Calculations on BaSr$_7$Cu$_4$(NO$_4$)(AsO$_4$)$_7$ [No. 6] with r2SCAN+U yield a largest local moment of 0.71 μ_B, a μ$_{0M}$ of 0.00 T and an energy advantage of parallel spin alignment over the best alternative arrangement of -10 meV per magnetic atom.
With r²SCAN, we obtain for CoOs$_3$As$_8$ [No. 12] (remark: the magnetic order is undecided) a largest local moment of 0.92 μ_B, a μ$_{0M}$ of 0.06 T, an abs((N_↑ − N_↓)/(N_↑ + N_↓)) at E$_F$ of 100 % and an energy advantage of parallel spin alignment over the best alternative arrangement of 4 meV per magnetic atom.
With r²SCAN, we obtain for V2O(PO4) [I41/amd] a largest local moment of 1.91 μ_B, a μ$_{0M}$ of 0.65 T, an abs((N_↑ − N_↓)/(N_↑ + N_↓)) at E$_F$ of 100 % and an energy advantage of parallel spin alignment over the best alternative arrangement of 8 meV per magnetic atom. When V2O(PO4) (C2/c) is measured, the ordered moment is 1.2 μB (single crystal, for V, 4 K, single-crystal neutron diffraction). When VP0.5O2.5 (alloy, C2/c) is measured, the saturation moment per atom is 0.0675 μB (2 K, magnetisation).
With HSE, we obtain for SrBiNiTaO$_6$ [No. 7] a largest local moment of 1.73 μ_B, a μ$_{0M}$ of 0.00 T and an energy advantage of parallel spin alignment over the best alternative arrangement of -4.2 meV per magnetic atom.
With r²SCAN, we obtain for Hf$_2$Ti$_7$VN$_{10}$ [No. 6] a largest local moment of 1.54 μ_B, a μ$_{0M}$ of 0.00 T, an abs((N_↑ − N_↓)/(N_↑ + N_↓)) at E$_F$ of 0.00 % and an energy advantage of parallel spin alignment over the best alternative arrangement of -64 meV per magnetic atom.
With r²SCAN, we obtain for Ag$_{21}$Cd$_3$Si$_7$BO$_{32}$ [No. 146] (remark: the magnetic order is undecided) a largest local moment of 0.19 μ_B, a μ$_{0M}$ of 0.08 T, an abs((N_↑ − N_↓)/(N_↑ + N_↓)) at E$_F$ of 51 % and an energy advantage of parallel spin alignment over the best alternative arrangement of 2.4 meV per magnetic atom.
Calculations on GdWN$_3$ [No. 33] with r²SCAN yield a largest local moment of 6.87 μ_B, a μ$_{0M}$ of 0.00 T and an energy advantage of parallel spin alignment over the best alternative arrangement of -3 meV per magnetic atom.
With r2SCAN+U, we obtain for FeRh$_2$O$_4$ [No. 141] a largest local moment of 3.33 μ_B, a μ$_{0M}$ of 0.00 T and an energy advantage of parallel spin alignment over the best alternative arrangement of -7 meV per magnetic atom.
With r²SCAN, we obtain for CsNb$_4$O$_{10}$ [No. 14] (remark: the magnetic order is undecided) a largest local moment of 0.11 μ_B, a μ$_{0M}$ of 0.04 T, an abs((N_↑ − N_↓)/(N_↑ + N_↓)) at E$_F$ of 41 % and an energy advantage of parallel spin alignment over the best alternative arrangement of 3 meV per magnetic atom.
Calculations on Mg$_4$Zn$_2$Ni$_3$O$_9$ [No. 225] with HSE (remark: the magnetic order is undecided) yield a largest local moment of 1.69 μ_B, a μ$_{0M}$ of 0.05 T and an energy advantage of parallel spin alignment over the best alternative arrangement of -53 meV per magnetic atom.
With HSE, we obtain for Cu$_7$HfGeMo$_3$O$_{20}$ [No. 1] (remark: the magnetic order is undecided) a largest local moment of 0.76 μ_B, a μ$_{0M}$ of 0.18 T and an energy advantage of parallel spin alignment over the best alternative arrangement of -0.8 meV per magnetic atom.
Calculations on Mn5Si2 [P41212] with r²SCAN (remark: the magnetic order is undecided) yield a largest local moment of 3.56 μ_B, a μ$_{0M}$ of 0.13 T and an abs((N_↑ − N_↓)/(N_↑ + N_↓)) at E$_F$ of 5 %.
Calculations on Bh CoPt [P-6m2] with r²SCAN yield a largest local moment of 2.15 μ_B, a μ$_{0M}$ of 1.02 T, an abs((N_↑ − N_↓)/(N_↑ + N_↓)) at E$_F$ of 64 % and an energy advantage of parallel spin alignment over the best alternative arrangement of 165.6 meV per magnetic atom. In experiments on CoPt (CuAuI type, P4/mmm), the ordered moment is 1.6 μB (for Co, atomically ordered). In experiments on CoPt (tetragonal, P4/mmm), the saturation magnetisation is 1 T.
With r2SCAN+U, we obtain for ZnFe$_2$(AsO$_3$)$_2$(OH)$_2$ [No. 12] a largest local moment of 3.99 μ_B, a μ$_{0M}$ of 0.00 T and an energy advantage of parallel spin alignment over the best alternative arrangement of -13 meV per magnetic atom.
Calculations on Hf$_2$CuAl$_3$ [No. 194] with r²SCAN yield a largest local moment of 0.35 μ_B, a μ$_{0M}$ of 0.14 T, an abs((N_↑ − N_↓)/(N_↑ + N_↓)) at E$_F$ of 12 % and an energy advantage of parallel spin alignment over the best alternative arrangement of 9 meV per magnetic atom.
With r²SCAN, we obtain for Fe$_2$NiRhSbAs$_7$ [No. 1] a largest local moment of 1.28 μ_B, a μ$_{0M}$ of 0.00 T, an abs((N_↑ − N_↓)/(N_↑ + N_↓)) at E$_F$ of 0.00 % and an energy advantage of parallel spin alignment over the best alternative arrangement of -35 meV per magnetic atom.